Crystal  Space group  Case  experiment  Method  Remark  Result
Mo$_2$SeTe$_3$  P2$_1$/m  -  -  LDA  doubtful: it includes the strain energy of another functional's geometry  enthalpy of formation -0.37 eV/atom
WZ GaAs  -  at a pressure of 2 GPa  GaAs (P63mc): highest zone-centre phonon = 267 cm⁻¹ (nanostructure, Raman scattering at room temperature)  bond-order (force field)  without LO-TO splitting  highest Γ-point phonon frequency 318 cm⁻¹
Mg5S4Se  I-4m2  -  -  PBEsol  -  enthalpy of formation -1.37 eV/atom
PtAgCuAl  Pmmm  +0.8% uniaxial strain along [010]  -  PBEsol  -  calculated VBM–CBM gap 0.00 eV
InGaSb$_2$  P3m1  -  -  LDA  -  wavenumber of the lowest-lying optical phonon at the Brillouin zone centre (negative if imaginary) 32.36 cm⁻¹
Mn2SSe  P3m1  -  -  PBEsol  not the ground state; doubtful  D(E) averaged from about 0.2 eV below to about 0.2 eV above E$_F$ 0.411 states/eV per atom; near-E$_F$ spin polarization -39.13 %
HfZr$_2$TiSi$_4$  Pm  -  -  vdW-DF2  -  enthalpy of formation -0.56 eV/atom
SnSi$_2$Ge$_3$  I-4m2  -  -  LDA  -  calculated VBM–CBM gap 0.25 eV
wurtzite InP  P63mc  -  InP (F-43m): shear modulus = 34 GPa, Young's modulus = 86 GPa  WC  -  arithmetic mean of the Voigt and Reuss shear moduli 31.47 GPa; VRH Young's modulus 81.32 GPa; second-order elastic constant C$_{11}$ 110.7 GPa; second-order elastic constant C$_{12}$ 47.58 GPa; second-order elastic constant C$_{13}$ 35.63 GPa
Ag$_2$Ni$_3$Sn$_2$  C2/m  (001)-plane biaxial strain: -3.6%, cell clamped out of plane  -  PBEsol  -  average nearest-neighbour interatomic distance 2.490 angstrom; minimum first-shell distance around Ni 2.475 angstrom; distance from Ni to its farthest first-shell neighbor 2.665 angstrom
W4S7Se  Pm  -  -  LDA  -  volume per atom 17.3 Å3/atom
Mn2STe  Cm  -  -  PBE  -  D$_{calc}$ 4.168 g cm⁻³; average nearest-neighbour interatomic distance 2.518 angstrom; unit cell dimension a 15.56 angstrom; unit cell dimension b 4.233 angstrom; cell length c 7.372 angstrom; β (conventional cell) 117.8 degrees
TiMo  Cmmm  strained +3.6% in shear between [100] and [010]  -  PBEsol  without LO-TO splitting  highest Γ-point phonon frequency 238 cm⁻¹
Ge$_2$SiN$_4$  P2$_1$/m  +2.4% (001) biaxial strain  -  PET-OMAD-S+D3(BJ) (machine-learned potential)  -  volume per atom 11.9 Å3/atom
WMoO$_6$  -  2D form  -  PBEsol  doubtful  EA 6.83 eV
Ta$_2$O$_5$  Pmm2  (001)-plane biaxial strain: +2%, cell clamped out of plane  unstrained Ta2O5 (phase not stated): band gap = 3.85 eV (crystalline)  PBE0@PBE  -  calculated VBM–CBM gap 4.33 eV
NaLaSn$_2$O$_6$  Fm-3m  at a pressure of 2.5 GPa  -  LDA  doubtful  hole effective mass m$_h$* harmonically averaged over directions 1.129 m_e
WReSe$_4$  -  2D form  -  PBEsol  -  wavenumber of the lowest-lying optical phonon at the Brillouin zone centre (negative if imaginary) 100.1 cm⁻¹
ZrTiPb$_2$  Pmma  +2% uniaxial deformation along [100]  -  revPBE+SOC  -  calculated VBM–CBM gap 0.00 eV
alpha-PbO2-type GeO$_2$  Pbcn  -  -  rigid-ion Morse (force field)  -  relative energy E$_{rel}$ (reference: P3221 structure) 10.08 meV/atom
Cd$_2$SiO$_4$  Pbam  -  -  PBE  -  wavenumber of the lowest-lying optical phonon at the Brillouin zone centre (negative if imaginary) 80.17 cm⁻¹
TiRuO4  P-421m  -1% uniaxial strain along [001]  -  SevenNet-0 (machine-learned potential)  -  volume per atom 10.9 Å3/atom
NaLiTa2O6  R3  -  -  WC  -  CBM effective mass 2.36 m_e
potarite (PdHg)  P4/mmm  +1.5% (001) biaxial strain  -  PBE  without LO-TO splitting  highest Γ-point phonon frequency 144 cm⁻¹
PtRhNiAl$_3$  P3m1  -  -  PBE  doubtful: it includes the strain energy of another functional's geometry  enthalpy of formation -0.85 eV/atom
In2GaAlO4  P-6m2  -  -  MACE-MPA-0 (machine-learned potential)  -  wavenumber of the lowest-lying optical phonon at the Brillouin zone centre (negative if imaginary) 27.67 cm⁻¹
GeSi$_2$N$_4$  Pm  -2% uniaxial deformation along [001]  -  PET-OMAD-S+D3(BJ) (machine-learned potential)  -  volume per atom 10.8 Å3/atom
YSc  P-6m2  +1.5% uniaxial deformation along [0001]  -  PBEsol  -  wavenumber of the lowest-lying optical phonon at the Brillouin zone centre (negative if imaginary) 110.1 cm⁻¹
Ni6BSi2  P-62m  -  -  rSCAN  -  D(E) averaged from about 0.2 eV below to about 0.2 eV above E$_F$ 0.420 states/eV per atom
MnFeCo$_2$  P2/m  -  -  r2SCAN  -  magnetic moment per atom 2.44 μB per atom
InPS$_4$  I-4  -  band gap = 3.44 eV  GW (G0W0@PBE)  -  calculated VBM–CBM gap 3.58 eV
Sc$_6$BN$_7$  C2/m  -  -  r²SCAN+rVV10  -  enthalpy of formation -1.64 eV/atom